{"formula": "sodium metagermanate", "sg": "Cmc2_1", "xc": "r2SCAN", "volume [Å³ per atom]": 13.7, "experiment": "volume = 13.78 Å³/atom (diffraction)"}
{"formula": "AlSc5N6", "sg": "C2/m", "case": "uniaxially strained by +0.5% along [100]", "xc": "PBE", "volume [Å³ per atom]": 11.1}
{"formula": "iron monoboride", "sg": "Pnma", "xc": "MACE-MPA-0 (machine-learned potential)", "volume [Å³ per atom]": 7.8, "experiment": "volume = 8.23 Å³/atom (300 K, diffraction)"}
{"formula": "Al3In2NP4", "sg": "R3m", "xc": "GFN1-xTB (tight binding)", "volume [Å³ per atom]": 21.8}